DFT (PBE) predicts that rhombohedral FeRuBi2O6 [R3] has a lattice constant a of 5.665 angstrom, a cell parameter along the c axis of 13.85 angstrom, a crystallographic density D_x of 8.683 g/cm^3, a mean NN distance of 2.088 angstrom, a d_min(Fe–first shell) of 1.986 angstrom and a d_max from Fe to its first coordination shell of 2.185 angstrom.
DFT (PBEsol) gives In3GaAsSb3 [Pmm2] a lattice constant a of 4.455 angstrom, a cell length b of 4.467 angstrom, a cell parameter along the c axis of 12.64 angstrom, a crystallographic density D_x of 5.638 g/cm^3 and a mean NN distance of 2.707 angstrom.
DFT (r2SCAN) gives orthorhombic Au3K2 [Immm] a lattice constant a of 4.905 angstrom, a cell length b of 5.498 angstrom, a cell parameter along the c axis of 10.04 angstrom, a crystallographic density D_x of 8.211 g/cm^3, a mean NN distance of 2.992 angstrom and a d_min(K–first shell) of 3.364 angstrom. Experimentally, Au3K2 (Immm) has a = 4.875, b = 5.454, c = 10.004 Å (single crystal, 291 K, single-crystal X-ray diffraction, on the paper's own axes).
DFT (PBEsol) predicts that Sr2HfZrO6 [P4/mmm] (at 10 GPa) has a lattice constant a of 4.043 angstrom, a cell parameter along the c axis of 8.088 angstrom, a crystallographic density D_x of 6.794 g/cm^3, a mean NN distance of 2.184 angstrom, a d_min(Hf–first shell) of 2.010 angstrom and a d_max from Hf to its first coordination shell of 2.022 angstrom.
DFT (r2SCAN) predicts that trigonal InHgPt [P3m1] has a lattice constant a of 4.570 angstrom, a cell parameter along the c axis of 11.06 angstrom, a crystallographic density D_x of 12.72 g/cm^3, a mean NN distance of 2.747 angstrom, a d_min(Hg–first shell) of 2.764 angstrom and a d_max from Hg to its first coordination shell of 3.243 angstrom.
PBE+U predicts that tetragonal Ga8CrEu2 [P4/mmm] has a lattice constant a of 4.452 angstrom and a cell parameter along the c axis of 11.48 angstrom.
rev-vdW-DF2 gives rhombohedral GeBiSbTe4 [R3m] a lattice constant a of 4.316 angstrom, a cell parameter along the c axis of 41.53 angstrom, a crystallographic density D_x of 6.796 g/cm^3 and a mean NN distance of 3.011 angstrom.
DFT (r2SCAN) gives YSc4N5 [Immm] a lattice constant a of 3.241 angstrom, a cell length b of 4.607 angstrom, a cell parameter along the c axis of 16.25 angstrom, a crystallographic density D_x of 4.637 g/cm^3, a mean NN distance of 2.256 angstrom and a d_min(N–first shell) of 2.237 angstrom.
DFT (r2SCAN) gives NaFeSn2O6 [C2/c] (+0.8% biaxial strain in the (001) plane) (remark: not the ground state) a lattice constant a of 11.61 angstrom, a cell length b of 9.057 angstrom, a cell parameter along the c axis of 5.738 angstrom, a crystallographic density D_x of 4.912 g/cm^3, a mean NN distance of 2.023 angstrom and a d_min(Fe–first shell) of 2.016 angstrom.
DFT (r2SCAN) predicts that monoclinic ScLuSi2O7 [C2] (at 2 GPa) has a lattice constant a of 6.637 angstrom, a cell length b of 8.613 angstrom, a cell parameter along the c axis of 4.678 angstrom, a crystallographic density D_x of 4.925 g/cm^3, a mean NN distance of 1.718 angstrom and a d_min(Lu–first shell) of 2.179 angstrom.
DFT (PBE) predicts that orthorhombic MoW2 [Fmmm] has a lattice constant a of 3.175 angstrom, a cell length b of 4.497 angstrom, a cell parameter along the c axis of 13.49 angstrom, a crystallographic density D_x of 15.99 g/cm^3 and a mean NN distance of 2.749 angstrom.
DFT (PBEsol) predicts that tetragonal Cu2CaSrO4 [P4/mmm] (+1% biaxial strain in the (001) plane) has a lattice constant a of 3.893 angstrom, a cell parameter along the c axis of 6.534 angstrom, a crystallographic density D_x of 5.346 g/cm^3, a mean NN distance of 2.096 angstrom, a d_min(Ca–first shell) of 2.486 angstrom and a d_max from Ca to its first coordination shell of 2.486 angstrom.
DFT-LDA gives orthorhombic BiBaO2Cl [Cmcm] (+1% biaxial strain in the (001) plane) a lattice constant a of 5.840 angstrom, a cell length b of 12.68 angstrom, a cell parameter along the c axis of 5.604 angstrom, a crystallographic density D_x of 6.624 g/cm^3, a mean NN distance of 2.474 angstrom and a d_min(O–first shell) of 2.177 angstrom. Experiment gives BiBaO2Cl (Cmcm) a = 5.88, b = 12.945, c = 5.677 Å (single crystal, single-crystal X-ray diffraction, on the paper's own axes).
DFT (PBE) gives CuPt-ordered In0.5Ga0.5P (+2% biaxial strain in the (0001) plane) a lattice constant a of 4.134 angstrom, a cell parameter along the c axis of 19.74 angstrom, a crystallographic density D_x of 4.203 g/cm^3, a mean NN distance of 2.451 angstrom, a d_min(Ga–first shell) of 2.381 angstrom and a d_max from Ga to its first coordination shell of 2.492 angstrom.
PBE+D3(BJ) gives rhombohedral Bi2OSeTe [R3m] a lattice constant a of 4.025 angstrom, a cell parameter along the c axis of 26.55 angstrom, a crystallographic density D_x of 8.567 g/cm^3 and a mean NN distance of 2.759 angstrom.
DFT (PBEsol) predicts that Y2Sc5N7 [R-3m] has a lattice constant a of 3.243 angstrom, a cell parameter along the c axis of 55.59 angstrom, a crystallographic density D_x of 4.926 g/cm^3 and a mean NN distance of 2.280 angstrom.
DFT (r2SCAN) predicts that trigonal Mo3Ti2HfN6 [P3m1] (-0.8% biaxial strain in the (0001) plane) has a lattice constant a of 2.886 angstrom, a cell parameter along the c axis of 16.80 angstrom, a crystallographic density D_x of 8.852 g/cm^3, a mean NN distance of 2.158 angstrom, a d_min(Ti–first shell) of 2.105 angstrom and a d_max from Ti to its first coordination shell of 2.137 angstrom.
DFT (PBEsol) gives orthorhombic AlY3N4 [Cmmm] (Cmmm order) a lattice constant a of 6.597 angstrom, a cell length b of 9.530 angstrom, a cell parameter along the c axis of 3.313 angstrom, a crystallographic density D_x of 5.577 g/cm^3 and a mean NN distance of 2.302 angstrom.
DFT (r2SCAN) gives CaZrPd4P4 [C2/m] (+1% biaxial strain in the (100) plane) a lattice constant a of 10.61 angstrom, a cell length b of 4.047 angstrom, a cell parameter along the c axis of 8.167 angstrom, a crystallographic density D_x of 6.981 g/cm^3, a mean NN distance of 2.437 angstrom and a d_min(Ca–first shell) of 3.110 angstrom.
DFT (PBEsol) predicts that rhombohedral MoNb [R-3m] has a lattice constant a of 3.071 angstrom, a cell parameter along the c axis of 12.29 angstrom, a crystallographic density D_x of 9.374 g/cm^3 and a mean NN distance of 2.709 angstrom.
DFT (PBEsol) predicts that TiSn3S4Te4 [R3m] (-2.4% biaxial strain in the (0001) plane) has a lattice constant a of 7.631 angstrom, a cell parameter along the c axis of 19.02 angstrom, a crystallographic density D_x of 5.415 g/cm^3, a mean NN distance of 2.607 angstrom, a d_min(Sn–first shell) of 2.569 angstrom and a d_max from Sn to its first coordination shell of 2.626 angstrom.
DFT (PBE) gives trigonal TaScS2 [P-3m1] (+4.5% biaxial strain in the (11-20) plane) a lattice constant a of 3.400 angstrom, a cell parameter along the c axis of 7.168 angstrom, a crystallographic density D_x of 6.986 g/cm^3, a mean NN distance of 2.604 angstrom, a d_min(Ta–first shell) of 2.582 angstrom and a d_max from Ta to its first coordination shell of 2.602 angstrom.
DFT (r2SCAN) predicts that Zr3TiPt4Si4 [Pm] (-1% biaxial strain in the (001) plane) has a lattice constant a of 6.502 angstrom, a cell length b of 3.843 angstrom, a cell parameter along the c axis of 7.568 angstrom, a crystallographic density D_x of 10.66 g/cm^3, a mean NN distance of 2.539 angstrom and a d_min(Pt–first shell) of 2.427 angstrom.
DFT (PBE) gives a sheet of ZrHfSe2Te2 a lattice constant a of 3.874 angstrom, a cell length b of 6.707 angstrom, a mean NN distance of 2.753 angstrom, a vertical height h between the lowest and highest atoms of 3.368 angstrom, a d_min(Se–first shell) of 2.662 angstrom and a d_max from Se to its first coordination shell of 2.696 angstrom.